Simulation summary

formula, space group, system, experiment, functional, remark, result
H-phase Ti2AlN, -, -, -, PBEsol, -, density of states within about 0.2 eV of the Fermi level 0.462 states/eV per atom
MgSc3Pt2, P4/mmm, -, -, PET-OMat-S (machine-learned potential), -, formation energy -0.9 eV per atom
Cd4Zn4Se7Te, Pmm2, -, -, Stillinger-Weber (force field), -, lowest optical phonon at the zone centre (negative if imaginary) 60.04 cm⁻¹
V4Fe7RhSi4, P-43m, -, -, MACE-MPA-0 (machine-learned potential), -, volume 11 Å³ per atom
Zn5SeTe4, I-4, -, -, PET-MAD-S 1.6 (machine-learned potential), -, lowest optical phonon at the zone centre (negative if imaginary) 68.94 cm⁻¹
Pu4SeS3, Pm-3m, (001) in-plane biaxial strain of +0.8%, -, r2SCAN, -, volume 24 Å³ per atom
TaVPt4Ni2, C222, -, -, r2SCAN, -, magnetic moment 0.1 μB per atom
LuBiO3, R3c, -, -, PBEsol+D3(BJ), -, electron effective mass 1.01 electron masses
Ba4Zr3S10, I4/mmm, +3% uniaxial strain along [110], -, HSE06, -, mean transverse strain -0.835 %
boron monosulfide, Fmm2, -, "BS (rhombohedral layered r-BS, R-3m): band gap 3.1 eV (powder, 300 K, UV-visible absorption spectroscopy)", rev-vdW-DF2, -, theoretical band gap 1.9 eV
Hf2Fe2RhPdAl2, P-4m2, -, -, LDA, -, magnetic moment 0.0 μB per atom
Co3GeTe4, I-42m, spin polarization neglected, -, LDA, -, density of states within about 0.4 eV of the Fermi level 1.124 states/eV per atom
Ba2Y2O4IBr, P4mm, keeping the Sr2Y2O4IBr lattice, -, MN12-SX, -, theoretical band gap 3.7 eV
NiAg6Al, P4/mmm, -, -, LDA, doubtful: it includes the strain energy of another functional's geometry, formation energy 0.0 eV per atom
Hf4ZrSe8Te2, P3m1, at 4 GPa, -, HSE06, -, theoretical band gap 0.0 eV
GdLiS2, R-3m, -, -, LDA, -, magnetic moment 1.8 μB per atom